CdIn2S2Se2 (C2, no. 5), neutral V_Cd, 35-atom cell | r²SCAN | mean outward shift of the defect site's first shell of neighbours: -0.303 Å | largest shift of a host atom: 0.586 Å
ZnSnSb2 (I-42d), C substituting for Sb, 1 in 16 | HSE | calculated widest gap near the Fermi level: 0.298 eV | calculated gap between filled and empty levels: 0.000 eV [measured: undoped ZnSnSb2 (I-42d): band gap = 0.4 eV]
ordered Hg0.4Zn0.6Te(0 1 0) (Cm, no. 8), 6.6 Å film | r²SCAN | electron affinity: 3.73 eV
RuTlF6(11-20) (R-3m, no. 166), 3.9 Å film | r²SCAN | largest spin moment on one atom: 1.831 μB
Ga2SiS (I-42d, no. 122), Ge_Ga, 1 in 20 | HSE (remark: doubtful: it includes the strain energy of another functional's geometry) | substitution energy: 1.53 eV
MgGa2SeSTe2 (P1, no. 1) | r²SCAN | volume: 28.2 Å³ per atom
Ca3Mg2Al7 (C2/m, no. 12) | GGA-PBEsol | shortest distance between two atoms: 2.759 Å
zircon-type hafnium orthosilicate | HSE06@PBE | calculated band gap: 7.48 eV [measured: HfSiO4 (amorphous): band gap = 6.0 eV]
Ba2Ag3GaSn4 (P-4m2) | r2SCAN+SOC | density of states within about 0.4 eV of the Fermi level: 0.384 states/eV per atom
ordered Mg0.25Hg0.75Te (Pmn2_1, no. 31), neutral V_Te (site 3 of 3), 32-atom cell, from the pure elements | rev-vdW-DF2 (remark: doubtful: it includes the strain energy of another functional's geometry) | formation energy: 1.09 eV
D0a NbPt3, Au_Pt (site 2 of 2), 1 in 24 | HSE | density of states within about 0.4 eV of the Fermi level: 0.393 states/eV per atom
V9Mo (C2/m), (100) surface, 12.2 Å film | GGA-PBEsol | surface energy: 3.17 J/m²
ordered Ta1.6Nb0.4C (P-1, no. 2), Ti_Ta (site 1 of 4), 1 in 16 | HISS | density of states within about 0.4 eV of the Fermi level: 0.181 states/eV per atom
YNi4Cu8 (C2/m), neutral Cu vacancy (10-fold site), 26-atom cell | r²SCAN | mean outward shift of the defect site's first shell of neighbours: -0.012 Å | largest shift of a host atom: 0.081 Å
CaIrGaAl(11-20) (R3m, no. 160), 17.1 Å film | HSE | calculated band gap: 0.00 eV
HfSn4SSe9, As_Se (site 2 of 9) in a sheet, 1 in 18 | AM05 (remark: doubtful) | net spin moment of the cell: 0.333 μB | largest spin moment on one atom: 0.168 μB
TiS3 (titanium trisulphide) (P2_1/m, no. 11) | HSE06+D3(BJ) | calculated widest gap near the Fermi level: 1.061 eV | calculated gap between filled and empty levels: 1.061 eV [measured: band gap = 0.9 eV (77 K, photocurrent spectroscopy)]
Hf3Te2 (I4/mmm, no. 139), K_Hf (13-fold site), 1 in 15 | rVV10 | density of states within about 0.4 eV of the Fermi level: 0.564 states/eV per atom
ordered Cs1.5Rb0.5NaAs(11-20) (P3m1, no. 156), 8.1 Å film | r²SCAN | ionization potential: 2.19 eV
Sr2ZrS2Te2 (I4/mmm, no. 139) | SCAN0 | calculated band gap: 1.48 eV
SrPdTe (P-6m2, no. 187), neutral V_Sr (site 1 of 2), 36-atom cell, from the pure elements | GGA-PBEsol | formation energy: 3.21 eV
Pd3Ni7 (C2/m, no. 12) | GGA-PBEsol | shortest distance between two atoms: 2.500 Å
Ta6AlGe (Pm-3, no. 200), neutral C_i, 32-atom cell, from the pure elements | r²SCAN | formation energy: 0.94 eV
Ti2Rh9Cu (P4/mmm, no. 123), neutral V_Rh (site 1 of 4), 48-atom cell, from the pure elements | r²SCAN | formation energy: 2.04 eV